Computed values

At the SevenNet-0 (machine-learned potential) level, cubic TaRu3B in Pm-3m shows a frequency of the lowest Γ-point optical mode (negative values denote imaginary frequencies) of 12.14 1/cm.

At the GGA-PBEsol level, scheelite-type LuVO4 in I41/a (+1.5% shear strain between [100] and [001]) shows a frequency of the lowest Γ-point optical mode (negative values denote imaginary frequencies) of 110.7 1/cm, an ε_∞ (isotropic average) of 5.339 and a zero-frequency electronic refractive index (directional average) of 2.311.

At the r²SCAN level, orthorhombic SrCdCu4O6 in Pmm2 (+3.6% (001) biaxial strain) shows a frequency of the lowest Γ-point optical mode (negative values denote imaginary frequencies) of 53.45 1/cm.

At the GGA-PBEsol level, Mg3ZnSi2O8 in R-3m (on the lattice of Mg3ZnGe2O8) shows a frequency of the lowest Γ-point optical mode (negative values denote imaginary frequencies) of 108.5 1/cm, an ε_∞ (isotropic average) of 3.420, a zero-frequency electronic refractive index (directional average) of 1.849 and a birefringence (n_e − n_o) of -0.035.

At the SevenNet-0 (machine-learned potential) level, monoclinic In2SbGaAlAs5 in Cm (+4.5% uniaxial deformation along [001]) shows a frequency of the lowest Γ-point optical mode (negative values denote imaginary frequencies) of 32.65 1/cm.

At the r²SCAN level, beta-trisilicon tetranitride (at 6 GPa) shows a frequency of the lowest Γ-point optical mode (negative values denote imaginary frequencies) of 180.6 1/cm, a mean κ_lat (T = 300 K) of 184.2 W/(m·K), a κ_L perpendicular to c at room temperature of 122.5 W/(m·K), a c-axis component of the lattice thermal conductivity tensor at room temperature of 307.8 W/(m·K) and an orientation-averaged phonon thermal conductivity at room temperature for isotopically pure material of 193.4 W/(m·K). Experiment gives Si3N4 (P63/m) at ambient pressure a thermal conductivity of 30 W/(m K) (ceramic, hot-pressed, average of commercial grades), a thermal conductivity of 69 W/(m K) (in the basal plane, 300 K) and a thermal conductivity of 180 W/(m K) (along c, 300 K).

At the rVV10 level, bismuthinite (bismuth sulphide) in Pnma (sheared by +2.4% between the [010] and [100] axes) shows a frequency of the lowest Γ-point optical mode (negative values denote imaginary frequencies) of 16.51 1/cm.

At the GGA-PBEsol level, cubic TiTaWAl in F-43m shows a frequency of the lowest Γ-point optical mode (negative values denote imaginary frequencies) of 148.6 1/cm.

At the HSE level, tetragonal LaPtSiN in P4/nmm shows a frequency of the lowest Γ-point optical mode (negative values denote imaginary frequencies) of 71.52 1/cm.

According to r²SCAN, monoclinic Y3Lu5O4 in C2 has a frequency of the lowest Γ-point optical mode (negative values denote imaginary frequencies) of 48.02 1/cm.

At the PET-MAD-S 1.6 (machine-learned potential) level, In2Si2S3O3 in P1 (+2% uniaxial strain along [001]) shows a frequency of the lowest Γ-point optical mode (negative values denote imaginary frequencies) of 62.93 1/cm.

At the LDA level, cubic NaSrZnBi in F-43m shows a frequency of the lowest Γ-point optical mode (negative values denote imaginary frequencies) of 56.59 1/cm.